Calculated properties

formula & symmetry & case & measured & functional & cell volume per atom [Å^3/atom] \\
\hline
Ni$_6$BSi$_2$ & #189 & - & volume 10.38 Å³/atom (diffraction) & GGA-PBEsol & 10 \\
PtNiSi2 & Pmn21 & +0.8% biaxial strain in the (100) plane & - & GGA-PBE & 14 \\
ZnTe & #216 & - & volume 28.08 Å³/atom (diffraction) & GGA-PBE & 29 \\
ordered Zr$_{0.125}$Ti$_{0.875}$N & #10 & +1.2% uniaxial strain along [001] & - & GFN1-xTB (tight binding) & 9 \\
AuZn$_4$Al$_5$ & #8 & - & - & PET-OMat-S (machine-learned potential) & 18 \\
PtAgCuIn & Pmmm & - & - & vdW-DF-cx & 16 \\
PtNi$_7$Si$_4$ & #164 & at 5 GPa & - & r²SCAN & 11 \\
Heusler Ni$_2$MnGe & #225 & - & - & MACE-MPA-0 (machine-learned potential) & 12 \\
ordered GeS$_{0.6}$Se$_{0.4}$ & #44 & - & - & GGA-PBE & 22 \\
Li$_2$HfMoO$_6$ & #146 & -1.5% uniaxial strain along [0001] & - & PET-OMat-S (machine-learned potential) & 11 \\
BaK2S2 & P-3m1 & - & - & DFT-LDA & 30 \\
Rb$_3$PtMnO$_4$ & #63 & - & - & PBE+U & 20 \\